Simulation summary

Mg6GeO8 (Fm-3m); HSE06, of the electrons alone, at long wavelengths; birefringence Δn: 0.000; real part of the refractive index: 1.716
YFe3 (R-3m); phonons alone in PBEsol, with the spins held in order, at 300 K (remark: relaxed again to a volume 10% smaller than its try's); electron MFP for e-ph scattering ℓ_e-ph(300 K): 3.2 nm; resistivity due to electron-phonon scattering at room temperature: 51.57 μΩ·cm
TaPd5(151) surface (Cmmm); DFT (r2SCAN); surface energy σ: 1.77 J/m²
Ag2MgGeO4 (Pmn21); hybrid DFT (HSE06); calculated bandgap: 2.16 eV
Hf2MnAl3 (R-3m); DFT (r2SCAN); formation energy: -0.48 eV per atom
RbGe3As3 (Pnma); DFT (r2SCAN); a-axis lattice thermal conductivity at room temperature (r2SCAN, phonon BTE): 0.84 W m-1 K-1; b-axis κ_l at room temperature obtained by solving the BTE with the r²SCAN functional: 4.52 W m-1 K-1; r2SCAN BTE lattice thermal conductivity along c at room temperature: 0.35 W m-1 K-1; phonon mean free path at 50% cumulative lattice thermal conductivity at room temperature (BTE, r2SCAN): 15.1 nm; average lattice thermal conductivity κ_L at room temperature without isotope scattering (Boltzmann transport equation, r2SCAN): 1.99 W m-1 K-1; relative weight of four-phonon processes in the scattering of heat-conducting phonons at room temperature (r2SCAN Boltzmann transport): 9.9 %
ε-TiO; DFT (r2SCAN); electrical resistivity of a square nanowire 8 nm wide at room temperature (r2SCAN, with any SOC correction): 68.0 μΩ·cm; electron Drude lifetime τ_D at room temperature from r2SCAN, with spin–orbit correction if any: 53.1 fs; Ziman resistivity ρ_e-ph at T = 77 K: 1.69 μΩ·cm; ħω_p (r2SCAN, incl. any SOC correction): 1.93 eV; phonon-limited TCR at room temperature (r2SCAN, including any SOC correction): 0.453 % per K; resistivity along the most resistive direction divided by that along the least resistive (r²SCAN, any spin-orbit correction included): 1.14
Cd2SeS (P3m1); PBEsol, with HSE06's band energies; relative contribution of acoustic phonons to the resistivity for conduction electrons, to the nearest 5 per cent: 0.00 %; electron transport relaxation time τ_e: 52 fs; μ_e (best axis, full e–ph matrix elements): 610 cm2/V·s; abs(S) at n_e = 10¹⁸ cm⁻³ (same model): 220 μV/K; HSE06 electron DOS effective mass: 0.14 m_e; ρ_acoustic/ρ_total for holes, to the nearest 5%: 5 %
monoclinic FeAsO4 (P21/c); DFT (r2SCAN); mean atomic volume: 12.5 Å^3/atom; vs measured: volume 12.36 Å³/atom (diffraction)
Ag2MgSiTe4 (I-4); DFT (r2SCAN); mean atomic volume: 31.2 Å^3/atom
CaBeO2 (P212121); DFT (r2SCAN); shear modulus G: 62 GPa; Young's modulus (Y): 163 GPa
MgBeSn2P4 (I-4); Boltzmann equation in r2SCAN; orientation-averaged phonon thermal conductivity at room temperature from r²SCAN Boltzmann transport calculations: 20.65 W m-1 K-1; lowest principal lattice thermal conductivity at room temperature from the phonon Boltzmann equation with r2SCAN force constants: 20.09 W m-1 K-1; κ_L anisotropy (max/min) at room temperature from the r²SCAN phonon BTE: 1.04; mean fractional phonon linewidth at room temperature from r²SCAN Boltzmann transport calculations: 0.47 %; r2SCAN BTE coherent share of κ_lat at room temperature: 0.26 %
CaS3 (Aea2); hybrid DFT (HSE06); calculated direct gap E_g^dir: 1.84 eV
scheelite CaWO4; Boltzmann equation in r2SCAN; r2SCAN BTE coherent share of κ_lat at room temperature: 12.76 %; κ_L anisotropy (max/min) at room temperature from the r²SCAN phonon BTE: 1.11; minimum over directions of the r2SCAN lattice thermal conductivity (LTC) at room temperature: 2.64 W m-1 K-1; mean fractional phonon linewidth at room temperature from r²SCAN Boltzmann transport calculations: 2.75 %; orientation-averaged phonon thermal conductivity at room temperature from r²SCAN Boltzmann transport calculations: 2.83 W m-1 K-1; vs measured: thermal conductivity 4.6 W/(m K) (single crystal)
Cd4BeTe5 (I-4); DFT (r2SCAN); largest eigenvalue of κ_lat (r2SCAN, phonon BTE, T = 300 K): 4.08 W m-1 K-1
HfSi2O6 (C2/c); DFT (r2SCAN); a-axis lattice thermal conductivity at room temperature (r2SCAN, phonon BTE): 9.54 W m-1 K-1; b-axis κ_l at room temperature obtained by solving the BTE with the r²SCAN functional: 9.72 W m-1 K-1; r2SCAN BTE lattice thermal conductivity along c at room temperature: 13.74 W m-1 K-1; phonon mean free path at 50% cumulative lattice thermal conductivity at room temperature (BTE, r2SCAN): 49.9 nm; average lattice thermal conductivity κ_L at room temperature without isotope scattering (Boltzmann transport equation, r2SCAN): 10.81 W m-1 K-1; relative weight of four-phonon processes in the scattering of heat-conducting phonons at room temperature (r2SCAN Boltzmann transport): 11.5 %
Li2ZnSiSe4 (I-42m); r2SCAN+rVV10, averaged at 300 K; mean hole effective mass m_h*: 1.18 m_e
InNbO4 (P2/c); DFT (r2SCAN); mean atomic volume: 12.1 Å^3/atom; vs measured: volume 11.96 Å³/atom (diffraction)
KAuS2 (P4/mbm); hybrid DFT (HSE06); calculated bandgap: 1.98 eV
Zr6CoAl2 (P-62m); DFT (r2SCAN); bulk elastic modulus: 109 GPa
Hf4SnC3 (P63/mmc), element: Hf; a learned potential, harmonic, on a structure that the potential relaxed and DFT didn't; minimum optical mode frequency at Γ from a machine-learning force field (MLFF, imaginary modes negative): 37 cm^-1; highest Γ-point phonon frequency without LO-TO splitting (machine-learning potential): 647 cm^-1; lowest phonon frequency at cell-doubling wavevectors from a machine-learning potential (negative if imaginary): 22 cm^-1; frequency of the most unstable phonon mode with a machine-learned interatomic potential (negative, or 0 if all modes are stable): 0 cm^-1; MLIP maximum phonon frequency: 670 cm^-1; first moment of the normalised phonon DOS from a machine-learned potential: 307 cm^-1
MgGa2 (P6/mmm); DFT (r2SCAN); bulk elastic modulus: 59 GPa
Li3Ca2SbO6 (C2/m); r2SCAN0; ε_∞: 2.98; min ω_opt(Γ): -14 cm^-1; frequency of the highest optical mode at the Γ point (LO–TO splitting included): 703 cm^-1
ZrRhCu (Pnma); DFT (r2SCAN); mass per unit volume: 8.87 g cm⁻³; ΔE vs. competing phases: 58 meV per atom; cohesive energy: 5.54 eV per atom; DOS at the Fermi level: 0.50 per eV per atom